First-principles data

Task: estimate the PBEsol+D3 result for rock-salt CsF in Fm-3m (+1% biaxial strain in the (001) plane) (remark: without LO-TO splitting).
Answer: maximum zone-center phonon frequency (no LO-TO splitting) 124 cm^-1
When CsF (Fm-3m) is measured, the highest zone-centre phonon is 127 cm⁻¹ (film, far-infrared transmission).

Q: What does PET-MAD-S 1.6 (machine-learned potential) give for Ge7Si in Pmm2 (ε_biax = -3% in the (100) plane) (remark: without LO-TO splitting)?
A: The maximum zone-center phonon frequency (no LO-TO splitting) is 404 cm^-1.

Task: estimate the DFT (PBEsol) result for CdHgSSe in P3m1 (remark: without LO-TO splitting).
Answer: maximum zone-center phonon frequency (no LO-TO splitting) 258 cm^-1

Q: What does MACE-MPA-0 (machine-learned potential) give for CdMnO2 in R-3m (remark: not the ground state; without LO-TO splitting)?
A: The maximum zone-center phonon frequency (no LO-TO splitting) is 442 cm^-1.